{"compound": "zinc-blende CuCl", "space_group": "F-43m", "lab value": "highest zone-centre phonon = 173 cm⁻¹ (single crystal, 80 K, Raman)", "method": "revPBE+D3", "remark": "without LO-TO splitting", "highest phonon wavenumber at q = 0 (without LO–TO splitting) [1/cm]": 170}
{"compound": "Nd₄InSbS₉", "space_group": "P4₃2₁2, no. 96", "lab value": "volume = 23.53 Å³/atom (293 K, diffraction)", "method": "PBE", "volume per atom [Å3/atom]": 25}
{"compound": "Na₂Ga₂GeS₆", "space_group": "Fdd2, no. 43", "lab value": "a = 12.405, b = 22.73, c = 7.274 Å (single crystal, 293 K, single-crystal X-ray diffraction, on the paper's own axes)", "method": "vdW-DF3-opt2", "a-axis length [Å]": 12.629, "unit-cell edge length b [Å]": 22.535, "c lattice constant [Å]": 7.222}
{"compound": "dimorphite (As4S3)", "space_group": "Pnma", "lab value": "volume = 26.08 Å³/atom (diffraction)", "method": "r²SCAN0", "volume per atom [Å3/atom]": 29}
{"compound": "cadmium telluride", "lab value": "zone-centre LO phonon = 171 cm⁻¹ (bulk, unstrained, Raman)", "method": "RPBE", "highest Γ phonon frequency (with NAC) [1/cm]": 147, "ω_LO(Γ) [1/cm]": 147}
{"compound": "TiAu₂", "space_group": "I4/mmm, no. 139", "method": "revPBE+D3", "remark": "in its own antiferromagnetic order", "total magnetic moment per atom [μB/atom]": 0.0}
{"compound": "NaGe₃P₃", "space_group": "Pmc2₁, no. 26", "lab value": "band gap = 2.06 eV (powder, diffuse reflectance)", "method": "HSE06", "computed band gap [eV]": 1.8}
{"compound": "defect chalcopyrite CdIn2Te4", "space_group": "I-4", "lab value": "band gap = 1.15 eV (indirect)", "method": "vdW-DF-cx", "computed band gap [eV]": 0.8}
{"compound": "gamma'-Bi₂MoO₆", "method": "RPBE", "remark": "it relaxed far from the starting structure; of the electrons alone, at long wavelengths", "real part of the refractive index": 2.04, "optical birefringence": 0.0385}
{"compound": "gamma-cuprous iodide", "space_group": "F4̄3m, no. 216", "lab value": "band gap = 3.12 eV (zincblende, direct, T up to about 10 K)", "method": "r²SCAN", "computed band gap [eV]": 1.7}
{"compound": "sodium iodide", "space_group": "Fm3̄m, no. 225", "lab value": "zone-centre TO phonon = 117 cm⁻¹ (infrared reflectivity oscillator fit)", "method": "B3LYP", "TO phonon frequency at Γ [1/cm]": 90.9}
{"compound": "monticellite (calcium magnesium orthosilicate)", "lab value": "shear modulus = 55.2 GPa (monticellite (olivine), single crystal, 298 K, isotropic average)", "method": "HSEsol", "polycrystalline shear modulus G [GPa]": 60.7, "tensile modulus (isotropic) [GPa]": 155, "ν_iso": 0.274, "second-order elastic constant C11 [GPa]": 162, "second-order elastic constant C12 [GPa]": 81.4, "second-order elastic constant C13 [GPa]": 64.0}
{"compound": "CsCu₂I₃", "space_group": "Cmcm, no. 63", "lab value": "volume = 35.30 Å³/atom (diffraction)", "method": "r²SCAN", "volume per atom [Å3/atom]": 36}
{"compound": "praseodymium aluminate", "space_group": "R3̄c, no. 167", "method": "PBE", "polycrystalline shear modulus G [GPa]": 115, "tensile modulus (isotropic) [GPa]": 286, "ν_iso": 0.241, "second-order elastic constant C11 [GPa]": 342, "second-order elastic constant C12 [GPa]": 121, "second-order elastic constant C13 [GPa]": 86.8}
{"compound": "Sc₂Al", "space_group": "P6₃/mmc, no. 194", "method": "AM05", "spin moment at the Sc site [Bohr magnetons]": 0.00}
{"compound": "YbCl2", "space_group": "Pbca", "method": "B3LYP", "computed band gap [eV]": 3.5}